When magnetite (Fe3O4) (Fd-3m) is calculated with GGA-PBEsol, the average DOS within approximately ±0.4 eV of the Fermi level is 0.507 states/eV per atom, the DOS spin polarization near EF is -67.16 % and the maximum local spin moment is 3.480 Bohr magnetons. When it is measured, the ordered moment is 3.7 μB (powder, for Fe, 298 K, B (octahedral) site, room temperature uncertain).
When Pt5Pu (R3m, No. 160) is calculated with PBEsol+SOC, the average DOS within approximately ±0.4 eV of the Fermi level is 1.497 states/eV per atom, the maximum local spin moment is 4.041 Bohr magnetons and the magnitude of the largest atomic orbital magnetic moment is 3.099 Bohr magnetons.
When AuHgNi10 (C2/m, No. 12) ([010]–[100] shear strain: +6.75%) is calculated with GGA-PBEsol, the average DOS within approximately ±0.4 eV of the Fermi level is 1.512 states/eV per atom, the DOS spin polarization near EF is -54.41 %, the maximum local spin moment is 0.558 Bohr magnetons, the elastic strain energy is 17.86 meV/atom and the τ is 7.539 GPa.
We ran r²SCAN+SOC on Nb10Pb7 (P-31m) (-1.6% biaxial strain in the (0001) plane) and found that its average DOS within approximately ±0.4 eV of the Fermi level is 0.614 states/eV per atom, its elastic strain energy is 6.069 meV/atom and its mean in-plane stress σ∥ (positive = tensile) is -2.812 GPa.
When Pt2B (P4/mmm) is calculated with revTPSS, the average DOS within approximately ±0.4 eV of the Fermi level is 0.284 states/eV per atom.
We ran PBEsol+SOC on RuPuB4 (Cmmm, No. 65) (+3% [010] uniaxial strain) (remark: not the ground state) and found that its average DOS within approximately ±0.4 eV of the Fermi level is 0.848 states/eV per atom, its maximum local spin moment is 3.959 Bohr magnetons and its magnitude of the largest atomic orbital magnetic moment is 2.085 Bohr magnetons.
When TiSb4 (Ibam) is calculated with r²SCAN+D3(BJ), the average DOS within approximately ±0.4 eV of the Fermi level is 0.504 states/eV per atom.
We ran GGA-PBEsol on HgZn2Co3Zr3 (Amm2, No. 38) (-1.5% biaxial strain parallel to (001)) and found that its average DOS within approximately ±0.4 eV of the Fermi level is 0.853 states/eV per atom, its DOS spin polarization near EF is -3.26 %, its maximum local spin moment is 0.359 Bohr magnetons, its elastic strain energy is 3.651 meV/atom and its mean in-plane stress σ∥ (positive = tensile) is -2.499 GPa.
We ran r²SCAN+rVV10 on C4N5S3 (P-1, No. 2) (external pressure of 3 GPa) and found that its average DOS within approximately ±0.4 eV of the Fermi level is 0.149 states/eV per atom.
We ran vdW-DF-cx on In2AuIr11Sc2 (I4/mmm, No. 139) and found that its average DOS within approximately ±0.4 eV of the Fermi level is 0.927 states/eV per atom.
We ran BEEF-vdW on In2Rh (Pnma, No. 62) and found that its average DOS within approximately ±0.4 eV of the Fermi level is 0.409 states/eV per atom and its E − E(Fm-3m) is -22.57 meV/atom.
We ran BLYP on CoHfSi (Pnma, No. 62) and found that its average DOS within approximately ±0.4 eV of the Fermi level is 0.680 states/eV per atom.
When Pt5Cr (Pm, No. 6) (uniaxial [010] strain of +2.4%, laterally clamped) is calculated with r²SCAN, the average DOS within approximately ±0.4 eV of the Fermi level is 1.115 states/eV per atom and the maximum local spin moment is 3.188 Bohr magnetons.
We ran GGA-PBEsol on Pd2UGe2 (I4/mmm, No. 139) and found that its average DOS within approximately ±0.4 eV of the Fermi level is 1.610 states/eV per atom and its maximum local spin moment is 2.104 Bohr magnetons. As measured, it has an ordered moment of 1.97 μB (powder, for U, 4.2 K, neutron diffraction).
When Y2LaO4 (Cmcm, No. 63) is calculated with HSE (remark: doubtful: the average over energy may be far from the value at the Fermi level itself, and can even change the other way), the average DOS within approximately ±0.4 eV of the Fermi level is 0.131 states/eV per atom.
When Ga12AuPtSr2 (I4/mmm, No. 139) (fixed Sr2PtAuAl12 cell) is calculated with GGA-PBEsol, the average DOS within approximately ±0.4 eV of the Fermi level is 0.294 states/eV per atom.
When AsTe (C2/c, No. 15) (external pressure of 3 GPa) is calculated with rMS-RPBEl, the average DOS within approximately ±0.4 eV of the Fermi level is 0.262 states/eV per atom.
When Zn2LaSrSi2 (Pmma, No. 51) is calculated with GGA-PBEsol, the average DOS within approximately ±0.4 eV of the Fermi level is 0.509 states/eV per atom.
When Ir5WTi3Ta3 (Cmm2, No. 35) (external pressure of 5 GPa) is calculated with HSE, the average DOS within approximately ±0.4 eV of the Fermi level is 0.404 states/eV per atom.
We ran GGA-PBEsol on Bi2SbS4 (Imma, No. 74) (-2% [100] uniaxial strain) and found that its average DOS within approximately ±0.4 eV of the Fermi level is 0.312 states/eV per atom, its elastic strain energy is 0.294 meV/atom and its uniaxial tensile stress (negative in compression) is -0.302 GPa.
When Ta5ZrB6 (C2/m, No. 12) is calculated with r²SCAN, the average DOS within approximately ±0.4 eV of the Fermi level is 0.190 states/eV per atom.
We ran r²SCAN on WTiSn2Se8 (C2/m) and found that its average DOS within approximately ±0.4 eV of the Fermi level is 0.454 states/eV per atom.
We ran GGA-PBEsol on InAuCoSb (P2/m, No. 10) (67% unlike-species pairs, Pm ordering) and found that its average DOS within approximately ±0.4 eV of the Fermi level is 0.560 states/eV per atom and its ΔE vs. Pmn21 order is 14.66 meV/atom.
When Bi2In8Ag (C2/m, No. 12) (-2.4% biaxial strain parallel to (100)) is calculated with r²SCAN, the average DOS within approximately ±0.4 eV of the Fermi level is 0.440 states/eV per atom.